Fe4Bi3LaO12 (space group Pm, #6), neutral point defect Fe_Bi (site 2 of 3), 40-atom cell by r2SCAN0 => computed widest gap in the density of states around EF 3.352 eV, computed gap between the highest occupied and lowest unoccupied levels 3.352 eV, total spin moment per cell 45 μ_B, largest local magnetic moment (spin contribution) 4.253 μ_B
MgI2 (space group P3m1, #156), point defect S_I (site 3 of 6), 1 in 24 by DFT (LDA) => computed widest gap in the density of states around EF 2.838 eV, computed gap between the highest occupied and lowest unoccupied levels 0.085 eV
cubic SrGeO3 by HSE12s => computed widest gap in the density of states around EF 2.775 eV, computed gap between the highest occupied and lowest unoccupied levels 2.775 eV [lab value: band gap 2.7 eV (cubic perovskite)]
Zr2TiGeO8 (space group Cmm2), neutral Ge-on-Zr antisite (site 1 of 2), 24-atom cell by DFT-HSE06 => computed widest gap in the density of states around EF 3.760 eV, computed gap between the highest occupied and lowest unoccupied levels 3.760 eV
Ba2SrNBi (space group P2/m, #10) by DFT-HSE06 => computed widest gap in the density of states around EF 0.252 eV, computed gap between the highest occupied and lowest unoccupied levels 0.252 eV
Ga2In4P5As (space group Cm, #8), neutral point defect V_In (site 1 of 4), 36-atom cell by PBE0 (remark: doubtful: the moment doesn't fit the electron count, so bands are partly filled on this k-mesh) => computed widest gap in the density of states around EF 0.392 eV, computed gap between the highest occupied and lowest unoccupied levels 0.000 eV, total spin moment per cell 1.998 μ_B, largest local magnetic moment (spin contribution) 0.349 μ_B
BaHOI (space group Pnma, #62) by AM05 => computed widest gap in the density of states around EF 4.135 eV, computed gap between the highest occupied and lowest unoccupied levels 4.135 eV
ordered K2CuAs0.5Sb0.5 (space group Amm2, #38), neutral point defect As_Cu, 32-atom cell by DFT-r2SCAN => computed widest gap in the density of states around EF 0.672 eV, computed gap between the highest occupied and lowest unoccupied levels 0.672 eV
Al6As5Sb (space group Pm), neutral Al vacancy (site 2 of 6), 24-atom cell by DFT-HSE06 (remark: doubtful) => computed widest gap in the density of states around EF 1.131 eV, total spin moment per cell 0.250 μ_B, largest local magnetic moment (spin contribution) 0.094 μ_B
Al4CO4 (space group Cmc21) by r2SCANh => computed widest gap in the density of states around EF 5.049 eV, computed gap between the highest occupied and lowest unoccupied levels 5.049 eV
NaBTiO4 (space group I-4, #82) by DFT-HSE06 => computed widest gap in the density of states around EF 5.876 eV, computed gap between the highest occupied and lowest unoccupied levels 5.876 eV
UH2O4 (space group Cmce, #64), point defect Pu_U, 1 in 8 by DD-RSH-CAM (remark: doubtful) => computed widest gap in the density of states around EF 5.189 eV
MgBrAt (space group C2/m), Al substituting for Mg, 1 in 12 by HSE06+D3(BJ) => computed widest gap in the density of states around EF 1.715 eV, computed gap between the highest occupied and lowest unoccupied levels 0.864 eV, total spin moment per cell 1 μ_B, largest local magnetic moment (spin contribution) 0.400 μ_B
WCl3Br (space group C2/m, #12), point defect I_Br, 1 in 6 by rVV10 => computed widest gap in the density of states around EF 0.799 eV, computed gap between the highest occupied and lowest unoccupied levels 0.059 eV
SrLa2ZrO6 (space group R3), neutral Sr-on-La antisite (site 1 of 2), 70-atom cell by mBEEF => computed widest gap in the density of states around EF 4.838 eV, computed gap between the highest occupied and lowest unoccupied levels 0.000 eV
MnCdBr4 (space group R-3m, #166) by DFT (LDA) => computed widest gap in the density of states around EF 1.552 eV, computed gap between the highest occupied and lowest unoccupied levels 1.552 eV
In5CsS8 (space group C2/m, #12), neutral point defect V_In (site 3 of 3), 42-atom cell by r2SCAN+D4 => computed widest gap in the density of states around EF 1.331 eV, computed gap between the highest occupied and lowest unoccupied levels 0.000 eV
SnGa2In2O8 (space group C2/m, #12), neutral point defect V_O (next to 1 In and 2 Sn), 39-atom cell by DD-RSH-CAM => computed widest gap in the density of states around EF 3.612 eV, computed gap between the highest occupied and lowest unoccupied levels 3.612 eV
TiC2O6 (space group P2_1/c, #14), point defect Zr_Ti, 1 in 4 by GW (G₀W₀@r2SCAN) => computed widest gap in the density of states around EF 4.244 eV, computed gap between the highest occupied and lowest unoccupied levels 4.244 eV
skippenite (Bi2Se2Te) (space group R-3m), Li substituting for Bi, 1 in 14 by sX-LDA => computed widest gap in the density of states around EF 1.127 eV [lab value: undoped Bi2Se2Te (alloy, R-3m): band gap 0.25 eV (ARPES at 10-80 K)]
ScBaAsO5 (space group C2/c, #15), neutral point defect Ba_i, 32-atom cell by DFT (LDA) => computed widest gap in the density of states around EF 2.508 eV, computed gap between the highest occupied and lowest unoccupied levels 2.508 eV
wurtzite BP (space group P63mc) by DFT-HSE06 => computed widest gap in the density of states around EF 1.722 eV, computed gap between the highest occupied and lowest unoccupied levels 1.722 eV [lab value: BP (zinc blende, F-43m): band gap 2.0 eV]
SnSi11 (space group P31m, #157), neutral point defect O_i, 36-atom cell by PBE0 => computed widest gap in the density of states around EF 1.730 eV, computed gap between the highest occupied and lowest unoccupied levels 1.730 eV
AlIn2PAs2 (space group P3m1, #156) by DFT-PBEsol => computed widest gap in the density of states around EF 0.366 eV, computed gap between the highest occupied and lowest unoccupied levels 0.366 eV